Calculated properties

Formula	Symmetry	System	Theory	Remark	Result	lab value
ordered In₀.₅Ga₀.₅S	R3m	2D form, 1L	PBE+D3(BJ)	-	average electron effective mass 0.22 m0	-
SnSi3	P-4m2	Sb substituting for Sn, 1 in 8	r²SCAN	-	computed largest E_g near the Fermi energy 0.276 eV; computed energy gap between occupied and unoccupied states 0.000 eV	-
HgIn₂	I4/mmm	(100) surface, 5.1 Å thin film	PBEsol	-	DOS within ~0.2 eV of E_F 0.461 states/eV per atom	-
ordered Sn₀.₁₂₅Si₀.₃₇₅Ge₀.₅	P3m1	Bi_Sn, 1/4 substitution	PBEsol	-	lattice constant a 4.024 angstrom; c-axis length 13.25 angstrom; mean dopant-site bond length (CN = 4) 2.677 angstrom; change in average atomic volume 0.786 %	-
ScNbB₂	Pmn2₁	neutral V_B (site 2 of 2), 32-atom host supercell, chemical potentials taken from the elemental phases	PBE	-	formation energy E_f 2.81 eV	-
TiTaCN	R3m	neutral V_Ta, 28-atom host supercell, chemical potentials taken from the elemental phases	r2SCAN+SOC	doubtful: it includes the strain energy of another functional's geometry	formation energy E_f 2.60 eV	-
Ti₃HfCN₃	R3m	biaxially strained by +4.5% in the (0001) plane	r²SCAN	-	DOS within ~0.4 eV of E_F 0.373 states/eV per atom	-
TiPtSiGe	Pmn2₁	(100) surface, 7.2 Å thin film	PBEsol	-	DOS within ~0.2 eV of E_F 0.778 states/eV per atom	-
chalcopyrite CuAlSe₂	-	-	PBE	-	ρ_calc 4.639 g cm⁻³; average nearest-neighbor distance 2.433 angstrom; lattice constant a 5.647 angstrom; c-axis length 11.15 angstrom; mean bond length at the Al site for 4-fold coordination 2.430 angstrom	density = 4.7 g/cm³ (chalcopyrite), a = 5.6, c = 10.9 Å (experimental value quoted from Hahn et al.)
ordered AlP₀.₅As₀.₅	Pmn2₁	(110) surface, 10.2 Å thin film	HSE06@PBE	-	computed band gap 2.44 eV	-
BaSr3O2I4	Cm	-	PBE+D3	-	atomic volume 32.1 Å³ per atom	-
LaNiZn	P-62m	(10-10) surface, 12.3 Å film	PBE	-	DOS within ~0.2 eV of E_F 0.796 states/eV per atom	-
Ge₂SiC	P3m1	(112̄0) surface, 3.5 Å thin film	PBEsol	-	surface energy 0.49 J m-2	-
CoNiCuSn	P2₁/m	(010) surface, 8.6 Å thin film	PBE	-	work function 4.55 eV	-
WC-type MoN	P6̄m2	(112̄0) surface, 10.0 Å thin film	PBEsol	-	work function 4.36 eV	MoN (phase not stated): work function = 5.33 eV (capacitor top electrode material)
InTaS2Se2	P21/c	(001) surface, 9.5 Å film	rev-vdW-DF2	doubtful: it includes the strain energy of another functional's geometry	surface energy 0.20 J m-2	-